1. thallium cobalt trichloride (space group P6$_3$/mmc, #194), under biaxial strain of -2.4% in the (10$\bar{1}$0) plane, other dimensions fixed: PET-OMat-S (machine-learned potential) strain energy E$_s$ 4.852 meV/atom, mean biaxial stress (tension positive) -1.384 GPa
2. GeSi2 (space group P3m1), -2.4% uniaxial strain along [0001]: DFT (r2SCAN) atomic volume 20.5 Å³/atom
3. AsSSi (space group P$\bar{1}$, #2), uniaxial [100] strain of -1.2%: rVV10 lowest optical phonon frequency at Γ (imaginary shown as negative) 105.4 cm⁻¹
4. Pb$_5$S$_2$Se$_2$Te (space group R3m, #160): DFT (PBEsol) G$_{VRH}$ 30.27 GPa, E$_{Hill}$ 76.50 GPa, elastic stiffness c11 92.73 GPa, elastic stiffness c12 27.96 GPa, elastic stiffness c13 42.03 GPa
5. InBiS (space group C2/m): B1WC calculated VBM–CBM gap 1.18 eV
6. rubidium yttrium indium fluoride RbYIn$_2$F$_6$ (space group R3, #146), 1.5 GPa: TASK calculated minimum direct band gap 5.152 eV
7. AlAsGa$_3$N$_3$ (space group Pm, #6), using the In$_3$AlN$_3$As cell parameters: DFT (PBEsol) density of states N(E) averaged over approximately E$_F$ ± 0.2 eV 0.092 states/eV per atom
8. Al$_3$BInSb$_5$ (space group R3m, #160): optB88-vdW (remark: doubtful: it includes the strain energy of another functional's geometry) E$_f$ 0.05 eV per atom
9. Y$_2$CuAu intermetallic (space group Fm$\bar{3}$m, #225): OFR2 E$_f$ -0.55 eV per atom
10. Sc$_4$HfAg intermetallic (space group P4/mmm, #123): vdW-DF2 E$_f$ -0.05 eV per atom
11. Mg2SeS (space group Pmc21): DFT (r2SCAN) crystallographic density D$_x$ 2.726 g/cc, mean NN distance 2.479 Å, average distance from Se to its 4 nearest neighbors 2.562 Å, average distance from S to its 4 nearest neighbors 2.458 Å
12. D022 tantalum trialuminide (space group I4/mmm, #139): DFT (r2SCAN) lowest optical phonon frequency at Γ (imaginary shown as negative) 164.7 cm⁻¹
13. silver cobalt bromide Ag$_2$CoBr$_4$ (space group I$\bar{4}$2m, #121): BEEF-vdW (remark: doubtful) average electron effective mass 6.50 m_e
14. HfZr2Nb6Mo3 (space group Cmmm): MACE-MPA-0 (machine-learned potential) G$_{VRH}$ 29.83 GPa, E$_{Hill}$ 84.41 GPa, highest Gamma-point phonon wavenumber of the calculated cell 198.5 cm⁻¹, ΔE$_{mix}$ vs. P4/mmm HfNb$_2$Mo and P4/mmm ZrNb$_2$Mo 0.629 meV/atom, Voigt-Reuss-Hill Poisson ratio ν$_{VRH}$ 0.415, polycrystalline longitudinal sound velocity 4.759 km/s
15. sodium tin phosphide NaSnP (space group R3m, #160): HLE17 directional harmonic mean hole mass ⟨1/m$_h$*⟩⁻¹ 0.592 m_e
16. AlCuGe$_2$O$_6$ (space group R3, #146), 8 GPa: DFT (r2SCAN) (remark: without LO-TO splitting) highest-frequency Γ mode without LO–TO splitting 765 cm⁻¹
17. ZrSe2 (space group Cmc21): SevenNet-0+D3(BJ) (machine-learned potential) atomic volume 24.3 Å³/atom
18. zirconium tantalum carbide Zr$_3$TaC (space group Pm$\bar{3}$m, #221), using the Ti$_3$TaC cell parameters: DFT (PBEsol) density of states N(E) averaged over approximately E$_F$ ± 0.2 eV 0.673 states/eV per atom
19. O$_8$PbRb$_2$Se$_2$ (space group R$\bar{3}$m, #166): DFT (r2SCAN) directional harmonic mean hole mass ⟨1/m$_h$*⟩⁻¹ 2.787 m_e
20. FeCo$_2$Rh intermetallic (space group I$\bar{4}$m2, #119), 4 GPa: DFT (PBEsol) density of states N(E) averaged over approximately E$_F$ ± 0.2 eV 1.597 states/eV per atom, mean Fermi velocity ⟨v$_F$⟩ 2.278 10⁵ m/s, spin polarization ratio near the Fermi energy 7.89 %, maximum spin magnetic moment on a single atom 2.393 μ_B
21. GaAl3Sb3As (space group Pmm2), +1.5% biaxial strain in the (100) plane: SevenNet-l3i5 (machine-learned potential) strain energy E$_s$ 3.436 meV/atom, mean biaxial stress (tension positive) 1.270 GPa
22. CaMnO$_6$Si$_2$ (space group R$\bar{3}$, #148): DFT (PBEsol) (remark: doubtful) directional harmonic mean hole mass ⟨1/m$_h$*⟩⁻¹ 4.635 m_e
23. Ba3Mg3AsN2H3 (space group R3): DFT (PBEsol) bulk modulus K 44 GPa
24. CaClNSr (space group P$\bar{3}$m1, #164): DFT (PBEsol) (remark: doubtful) directional harmonic mean hole mass ⟨1/m$_h$*⟩⁻¹ 4.012 m_e
25. yttrium gallium aluminum nitride YGa$_2$AlN$_4$ (space group Pm, #6): SevenNet-l3i5 (machine-learned potential) G$_{VRH}$ 58.16 GPa, E$_{Hill}$ 154.3 GPa, Voigt-Reuss-Hill Poisson ratio ν$_{VRH}$ 0.327, polycrystalline longitudinal sound velocity 6.729 km/s, speed of sound (shear waves, polycrystal) 3.415 km/s, Debye temperature Θ$_D$ from the average sound velocity 485.1 K
26. cobalt monoboride (space group Pnma, #62), -1.5% biaxial strain parallel to (010): hybrid DFT (HSE06) atomic volume 7.3 Å³/atom; vs experiment: unstrained CoB (Pnma): volume = 7.86 Å³/atom (diffraction)
27. calcium silver phosphide CaAg$_2$P (space group Cm, #8): HISS calculated VBM–CBM gap 0.00 eV
28. IrCu$_3$ intermetallic (space group Pmmm, #47), using the IrRh$_3$ cell parameters: DFT (r2SCAN) density of states N(E) averaged over approximately E$_F$ ± 0.2 eV 0.859 states/eV per atom, mean Fermi velocity ⟨v$_F$⟩ 3.670 10⁵ m/s, ħω_p (directional average) 5.549 eV, ρ$_{0λ}$ averaged over transport directions 7.729 10⁻¹⁶ Ω m²
29. Ti$_3$Ag intermetallic (space group Pm$\bar{3}$n, #223), -2% biaxial strain parallel to (001): hybrid DFT (HSE06) lowest optical phonon frequency at Γ (imaginary shown as negative) 124.2 cm⁻¹
30. PdNiIn$_3$ intermetallic (space group P3m1, #156): DFT (PBEsol) E$_f$ -0.34 eV per atom
31. CSi$_4$ (space group Imm2, #44): DFT (r2SCAN) density of states N(E) averaged over approximately E$_F$ ± 0.2 eV 0.040 states/eV per atom
32. AuPS$_2$ (space group Pm, #6), -1% biaxial strain parallel to (100): DD-r2SCANH calculated VBM–CBM gap 1.79 eV